DFT results

TiNbAl6 (space group Cmme) (at 8 GPa) was studied in DFT-PBEsol (remark: doubtful), where its refractive index at 589 nm equals 4.380. NaIn2LaP2 (space group #164) was studied in DFT-PBEsol, where its volume equals 22.1 Å³/atom. Within rMS-RPBEl, Ba3EuTi4O10 (space group #139) is found to have a calculated band gap of 0.00 eV. MgCd3S2Se2 (space group #160) (under biaxial strain of +2% in the (0001) plane) was studied in DFT-PBEsol, where its energy relative to the unstrained cell equals 5.758 meV/atom and its mean in-plane stress, positive in tension equals 2.377 GPa. Within optB88-vdW, RbInBiH (space group #156) is found to have a lowest optical phonon at the zone centre (negative if imaginary) of 62.46 cm⁻¹. Within DFT-PBEsol, K4WO5 (space group #79) is found to have a calculated band gap of 3.40 eV. Within DFT-HSE06, YNi3Si2 (space group #191) is found to have a formation energy of -0.74 eV/atom. CuPbSiP3 (space group Cm) (on the lattice of CuGeSiP3) was studied in DFT-r2SCAN, where its density of states within about 0.4 eV of the Fermi level equals 0.195 states/eV per atom. TiNbSi2As2 (space group #99) was studied in DFT-HSE06 (remark: without LO-TO splitting), where its highest zone-center phonon equals 427 cm-1. Within DFT-r2SCAN, Ti8Mn3Ag (space group #123) is found to have a formation energy of -0.05 eV/atom. Within MACE-MPA-0+D3(BJ) (machine-learned potential), Ge3H10Cl2N2O4 (space group P-1) is found to have a formation energy of -0.21 eV/atom. Within DFT-PBEsol, Pb2Cd2SnS5 (space group #107) is found to have a formation energy of -0.49 eV/atom. Within DD-RSH-CAM, CaCdPH (space group #186) (under biaxial strain of -2% in the (0001) plane) is found to have a calculated smallest direct gap of 2.785 eV. Within DFT-PBEsol, Fe5Al3 (space group #229) is found to have a volume of 11.2 Å³/atom. MoReS4 (space group #164) was studied in r2SCAN+D3(BJ), where its volume equals 17.8 Å³/atom. Within PET-OMat-S (machine-learned potential), Ti6In2N (space group #164) is found to have a formation energy of -0.59 eV/atom. Y3Rh2AuIn3 (space group #189) was studied in DFT-r2SCAN, where its density of states within about 0.2 eV of the Fermi level equals 0.602 states/eV per atom. Na2GaI3 (space group C2/m) (C2/m order) was studied in DFT-HSE06, where its formation energy equals -1.11 eV/atom. Within SOGGA11, tetragonal AGS (+3% strain applied along the [100] axis) is found to have a volume of 22.8 Å³/atom. Experiment gives unstrained AgGaS2 (I-42d) a volume of 21.30 Å³/atom (diffraction). Within PBEsol+U+SOC, Fe2BiNbO6 (space group #146) (remark: doubtful) is found to have a hole mass (harmonic mean over directions) of 4.894 m_e. Ag13In3 (space group #38) (-1% strain applied along the [100] axis) was studied in DFT-HSE06, where its volume equals 18.5 Å³/atom. Within DFT-HSE06, Pb4CdS2Se3 (space group #166) (in the Pb4MgS2Se3 lattice) is found to have an elastic Debye temperature of 203.1 K. NbPdSi (space group #62) (+1% strain applied along the [100] axis) was studied in HISS, where its density of states within about 0.4 eV of the Fermi level equals 0.392 states/eV per atom, its energy relative to the unstrained cell equals 0.957 meV/atom and its uniaxial stress, positive in tension equals 2.017 GPa. Within r2SCAN+rVV10, Ge3Si5 (space group #42) is found to have a calculated band gap of 0.54 eV. Within TM, Ba2ScSe4 (space group I4/mmm) is found to have a volume of 30.6 Å³/atom. La2FeAlO6 (space group #123) was studied in DFT-PBEsol (remark: doubtful; without LO-TO splitting), where its highest zone-center phonon equals 742 cm-1. MgTaO2 (space group #12) was studied in DFT-HSE06, where its density of states within about 0.2 eV of the Fermi level equals 0.161 states/eV per atom and its mean Fermi velocity equals 9.188 10⁵ m/s. Within GW (G0W0 from r2SCAN), Ba2HfOS3 (space group Immm) (+1% biaxial strain in the (001) plane, other dimensions held) is found to have a calculated smallest direct gap of 3.141 eV. Hg3Zn5S6Te2 (space group #156) was studied in HISS+SOC, where its calculated smallest direct gap equals 0.665 eV and its hole mass (harmonic mean over directions) equals 0.287 m_e. Within mBEEF, tetragonal TiRh is found to have a density of states within about 0.2 eV of the Fermi level of 1.087 states/eV per atom and a mean Fermi velocity of 3.706 10⁵ m/s. Within OFR2, CaAgBr4 (space group #140) is found to have a density of states within about 0.4 eV of the Fermi level of 0.365 states/eV per atom. Within EAM (force field), TiMo3 (space group #166) (under biaxial strain of +1.5% in the (11-20) plane) is found to have a volume of 16.3 Å³/atom.